crystal; space group; case; functional; result; experiment
Ta3VC2; P3m1; -; PBEsol; "density of states within about 0.2 eV of the Fermi level 0.334 states/eV per atom; shear modulus (Hill average) 139.4 GPa; Young's modulus (Hill average) 354.8 GPa; elastic constant C11 486.4 GPa; elastic constant C12 153.6 GPa; elastic constant C13 140.9 GPa"; -
LiZnP; F-43m, #216; pressure: 8 GPa; PBEsol+D3(BJ); hole mass (harmonic mean over directions) 0.225 m_e; -
sphalerite ZnSe; -; uniaxially strained by +2% along [001]; PBEsol; "hole mass (harmonic mean over directions) 0.213 m_e; energy relative to the unstrained cell 1.330 meV/atom; uniaxial stress, positive in tension 1.025 GPa"; unstrained ZnSe (zincblende, F-43m): hole mass 0.6 m_e (300 K)
AlSb; F-43m, #216; -; PET-OMAD-S (machine-learned potential); volume 29.2 Å³/atom; volume 28.86 Å³/atom (diffraction)